Simulation summary

cubic AlInSb<sub>2</sub> (space group F-43m)
functional: SevenNet-0 (machine-learned potential)
formation energy: -0.14 eV per atom

Pb3HfTi2O9 (space group P4mm)
functional: DFT (PBE)
density: 8.048 g/cm³
mean distance to the nearest neighbour: 2.034 Å
lattice constant a: 3.916 Å
mean distance from the Hf site to its 5 nearest neighbours: 2.034 Å

triclinic boron phosphate (BPO<sub>4</sub>) (space group P1), -3% (001) biaxial strain
functional: HSE06@PBE
computed smallest direct gap: 7.834 eV

rhombohedral In<sub>2</sub>GaAlS<sub>6</sub> (space group R3)
functional: PBEsol+D3
computed band gap: 0.96 eV

Hg2Cd4Se3Te3 (space group P3m1)
functional: RPBE+D4+SOC
formation energy: -0.26 eV per atom

tetragonal NaAlSi (space group P4/nmm), +1.5% axial strain in the [001] direction
functional: r2SCAN meta-GGA
lowest optical phonon at the zone centre (negative if imaginary): 109.9 cm⁻¹

monoclinic antimony triselenide (Sb<sub>2</sub>Se<sub>3</sub>) (space group C2/m)
functional: SevenNet-0+D3(BJ) (machine-learned potential)
formation energy: -0.28 eV per atom
expt.: Sb2Se3 (Pnma): formation enthalpy -127.9 kJ/mol (powder, 298.15 K, direct-synthesis block calorimetry)

H4SnN2F2 (space group C2/m), +2.25% shear strain between [001] and [010]
functional: HSE06@PBE
computed smallest direct gap: 4.678 eV

Pb3Ti2SnO9 (space group P4mm), -2% biaxial strain in the (100) plane
functional: DFT (PBEsol)
energy relative to the unstrained cell: 7.199 meV/atom
mean in-plane stress, positive in tension: -4.468 GPa

tetragonal InAlP<sub>2</sub> (space group P-4m2), +0.5% axial strain in the [001] direction
functional: PBE0@PBE
computed band gap: 2.89 eV
expt.: In0.5Al0.5P (zincblende random alloy, F-43m): smallest direct gap 2.6 eV (film, low-temperature optical absorption)

monoclinic Mn<sub>5</sub>Pt<sub>2</sub>Pd<sub>3</sub> (space group P2/m), +1.2% (010) biaxial strain
functional: DFT (PBE)
magnetic moment: 2.22 μB per atom

B1 rubidium chloride
functional: r2SCAN meta-GGA
remark: doubtful
hole mass (harmonic mean over directions): 1.744 m_e

cubic KCaHfNbO<sub>6</sub> (space group F-43m)
functional: DFT (PBEsol)
formation energy: -2.99 eV per atom

tetragonal WRu<sub>6</sub> (space group I4/mmm)
functional: PET-OMat-S (machine-learned potential)
bulk modulus: 286 GPa

TiN (space group Fm-3m), on the lattice of ZrN
functional: DFT-LDA
density of states within about 0.2 eV of the Fermi level: 0.568 states/eV per atom
mean Fermi velocity: 5.589 10⁵ m/s

rhombohedral cesium germanium triiodide (CsGeI<sub>3</sub>) (space group R3m)
functional: r2SCAN meta-GGA
computed smallest direct gap: 1.070 eV
expt.: band gap 1.6 eV

trigonal VPt<sub>3</sub>Se<sub>8</sub> (space group P-3m1), +2% axial strain in the [1-100] direction
functional: PBE+D3(BJ)
density of states within about 0.4 eV of the Fermi level: 0.387 states/eV per atom
spin polarisation near the Fermi level: 42.74 %
largest spin moment on one atom: 1.595 μB
energy relative to the unstrained cell: 2.502 meV/atom
uniaxial stress, positive in tension: 2.112 GPa

wurtzite GaAs (space group P63mc), +1.5% uniaxial strain along [0001]
functional: bond-order (force field)
lowest optical phonon at the zone centre (negative if imaginary): 93.55 cm⁻¹

orthorhombic K<sub>4</sub>PbI<sub>6</sub> (space group Pbam)
functional: MACE-MPA-0 (machine-learned potential)
formation energy: -1.38 eV per atom

AlSb (space group Cmcm)
functional: PET-OMAD-S (machine-learned potential)
volume: 22.5 Å³ per atom
expt.: AlSb (F-43m): volume 28.86 Å³/atom (diffraction)

monoclinic HfZrSn<sub>2</sub>Se<sub>8</sub> (space group C2), (010)-plane biaxial strain: -3%, cell clamped out of plane
functional: HSE06@PBE
remark: doubtful: the step to a band edge, which was taken from another method's bands, may not hold here
computed band gap: 1.59 eV

SnZnO2 (space group R3m)
functional: r2SCAN+rVV10
computed smallest direct gap: 0.990 eV

tetragonal WMoO<sub>6</sub> (space group I4/mmm)
functional: DFT (PBEsol)
lattice constant a: 5.369 Å
lattice constant c: 15.22 Å
density: 5.689 g/cm³
mean distance to the nearest neighbour: 1.876 Å
shortest distance from O to its first shell of neighbours: 1.856 Å
longest distance from O to its first shell of neighbours: 1.956 Å

orthorhombic Ir<sub>3</sub>Co<sub>5</sub> (space group Fmm2), (100)-plane biaxial strain: -3.6%, cell clamped out of plane
functional: DFT (PBEsol)
mean distance to the nearest neighbour: 2.438 Å
shortest distance from Ir to its first shell of neighbours: 2.423 Å
longest distance from Ir to its first shell of neighbours: 2.600 Å

cubic iron (Fe) (space group Fm-3m)
functional: DFT-LDA
bulk modulus: 343 GPa
expt.: Fe (Im-3m): bulk modulus 170 GPa (293 K)

cubic VHf (space group Pm-3m)
functional: CHGNet 0.3.0 (machine-learned potential)
remark: not the ground state
volume: 17.9 Å³ per atom

SnSSe, sheet, +1.2% biaxial strain in its plane
functional: rev-vdW-DF2
remark: doubtful
ionization energy: 6.32 eV

Ge3N4 (space group I-43d), on the lattice of Zr3N4
functional: HSE06@PBE
computed band gap: 3.90 eV

O3-sodium cobalt oxide
functional: GW (G0W0 from PBEsol)
computed smallest direct gap: 1.792 eV

MnO2 (space group Fd-3m), -2.25% biaxial strain in the (001) plane
functional: CHGNet 0.3.0+D3(BJ) (machine-learned potential)
energy relative to the unstrained cell: 3.916 meV/atom
mean in-plane stress, positive in tension: -2.544 GPa

RuCo2Cu (space group Imm2)
functional: DFT (PBEsol)
lattice constant a: 2.544 Å
lattice constant b: 8.140 Å
lattice constant c: 4.416 Å
density: 10.26 g/cm³
mean distance to the nearest neighbour: 2.503 Å
shortest distance from Co to its first shell of neighbours: 2.502 Å

K4ZnPAs (space group R3m)
functional: DFT (PBE)
lowest optical phonon at the zone centre (negative if imaginary): 43.48 cm⁻¹